First-principles data

We ran hybrid DFT (HSE06) on VMoC₂ in R3m (remark: without LO-TO splitting) and found that its highest zone-center phonon is 766 cm-1.
When CaPt₃B in P4mm is calculated with DFT (r2SCAN) (remark: without LO-TO splitting), the highest zone-center phonon is 609 cm-1.
When 3R-CuGaO₂ (+1% biaxial strain in (101̄0), no Poisson relaxation) is calculated with PET-OMat-S+D3(BJ) (machine-learned potential) (remark: without LO-TO splitting), the highest zone-center phonon is 670 cm-1. Measurements on unstrained CuGaO2 (rhombohedral delafossite, R-3m) find a highest zone-centre phonon of 729 cm⁻¹ (Raman spectroscopy).
When GaAl₂P₃ in P3m1 (under biaxial strain of -1.2% in the (0001) plane) is calculated with DFT (PBEsol) (remark: without LO-TO splitting), the highest zone-center phonon is 447 cm-1.
We ran DFT (PBEsol) on Mg₃BN₃ in P4/mmm (remark: without LO-TO splitting) and found that its highest zone-center phonon is 1740 cm-1.
When PtPd2 in P-3m1 (+3% biaxial strain in the (0001) plane, other dimensions held) is calculated with DFT (r2SCAN) (remark: without LO-TO splitting), the highest zone-center phonon is 174 cm-1.
When Zr2PdP3 in P-4m2 is calculated with DFT (PBEsol) (remark: without LO-TO splitting), the highest zone-center phonon is 330 cm-1.
We ran rev-vdW-DF2 on L12 Mg₃In in Pm3̄m (remark: without LO-TO splitting) and found that its highest zone-center phonon is 235 cm-1.
We ran MACE-MPA-0 (machine-learned potential) on MoIr in P4/mmm (remark: without LO-TO splitting) and found that its highest zone-center phonon is 125 cm-1.
When tetragonal perovskite SrRuO₃ in I4/mcm (under biaxial strain of +0.5% in the (110) plane) is calculated with PET-OMat-S (machine-learned potential) (remark: without LO-TO splitting), the highest zone-center phonon is 617 cm-1.
When YNiSi₂ in Amm2 is calculated with hybrid DFT (HSE06) (remark: without LO-TO splitting), the highest zone-center phonon is 543 cm-1.
We ran DFT (PBEsol) on ordered ZrAs₀.₅P₀.₅ in R3m (remark: without LO-TO splitting) and found that its highest zone-center phonon is 390 cm-1.
We ran DFT (r2SCAN) on Y₃PdAg₂ in P4/mmm (remark: without LO-TO splitting) and found that its highest zone-center phonon is 161 cm-1.
When CaLa₂AuAl₃Ge₂ in Amm2 is calculated with PET-OMat-S (machine-learned potential) (remark: without LO-TO splitting), the highest zone-center phonon is 267 cm-1.
When monoclinic WO₃ in P2₁/c (-2% [100] uniaxial strain) is calculated with PET-OMat-S (machine-learned potential) (remark: without LO-TO splitting), the highest zone-center phonon is 1011 cm-1.
We ran DFT (PBEsol) on CoPtSi₄ in P4/mmm (remark: without LO-TO splitting) and found that its highest zone-center phonon is 415 cm-1.
When SrCaNBr in P6₃mc (in the SrCaNI lattice) is calculated with DFT (PBEsol) (remark: without LO-TO splitting), the highest zone-center phonon is 429 cm-1.
We ran MACE-MPA-0 (machine-learned potential) on B₂CS in I4̄2d (remark: without LO-TO splitting) and found that its highest zone-center phonon is 716 cm-1.
When Ru₂CoAl₃ in Cmmm is calculated with SevenNet-l3i5 (machine-learned potential) (remark: without LO-TO splitting), the highest zone-center phonon is 356 cm-1.
We ran DFT (r2SCAN) on Sr₂Pd₂Ag in Immm ([010]–[100] shear strain: +1.5%) (remark: without LO-TO splitting) and found that its highest zone-center phonon is 158 cm-1.
We ran DFT (r2SCAN) on CsKTe in P4₂/mmc (remark: without LO-TO splitting) and found that its highest zone-center phonon is 106 cm-1.
When Cd₂AlBiO₆ in R3 is calculated with MACE-MPA-0 (machine-learned potential) (remark: without LO-TO splitting), the highest zone-center phonon is 589 cm-1.
When RbNaBr2 in R-3m is calculated with hybrid DFT (HSE06) (remark: without LO-TO splitting), the highest zone-center phonon is 147 cm-1.
We ran DFT (PBEsol) on NaAg₄Cl₅ in I4/mmm (+0.75% [001] uniaxial strain) (remark: without LO-TO splitting) and found that its highest zone-center phonon is 206 cm-1.